Calculated properties

SnSTe (space group #166); hybrid DFT (HSE06) (remark: doubtful: it includes the strain energy of another functional's geometry); ΔHf -0.17 eV atom⁻¹
Zr3TiPt4Pd8 (space group #139); DFT (LDA) (remark: doubtful: it includes the strain energy of another functional's geometry); ΔHf -0.90 eV atom⁻¹
NbFeBC (space group #129); MS2 (remark: doubtful: it includes the strain energy of another functional's geometry); ΔHf -0.25 eV atom⁻¹
Cd2Pb4I11Br (space group #6); DFT (LDA) (remark: doubtful: it includes the strain energy of another functional's geometry); ΔHf -0.89 eV atom⁻¹
HfMo5 (space group Cmmm); SevenNet-l3i5 (machine-learned potential); ΔHf -0.07 eV atom⁻¹
SnH3Cl (space group Cmc21); r2SCAN+D3(BJ); ΔHf -0.17 eV atom⁻¹
KB6 (space group #221); DFT (r2SCAN); ΔHf -0.08 eV atom⁻¹
CdIr2Ga2 (space group #127); vdW-DF2 (remark: doubtful: it includes the strain energy of another functional's geometry); ΔHf -0.01 eV atom⁻¹
SrCuSF (space group #129); PET-MAD-S 1.6+D3(BJ) (machine-learned potential); ΔHf -2.38 eV atom⁻¹
CsRbRuCl4Br2 (space group #119); DFT (LDA) (remark: doubtful: it includes the strain energy of another functional's geometry); ΔHf -1.39 eV atom⁻¹
SrMnNiSi2 (space group C2); DFT (r2SCAN) (remark: doubtful: it includes the strain energy of another functional's geometry); ΔHf -0.40 eV atom⁻¹
PtLi8 (space group #139); hybrid DFT (HSE06) (remark: doubtful: it includes the strain energy of another functional's geometry); ΔHf -0.20 eV atom⁻¹
BiGaCl6 (space group #148); hybrid DFT (HSE06); ΔHf -1.00 eV atom⁻¹
Ti4Ir3 (space group #148); hybrid DFT (HSE06) (remark: doubtful: it includes the strain energy of another functional's geometry); ΔHf -0.90 eV atom⁻¹
TlAgSe (space group P4/nmm); r2SCAN+rVV10; ΔHf -0.30 eV atom⁻¹ [experimental value: TlAgSe (Pnma): formation enthalpy = -74.3 kJ/mol (298 K, EMF)]
BaTa4O6 (space group #123); DFT (PBEsol); ΔHf -2.56 eV atom⁻¹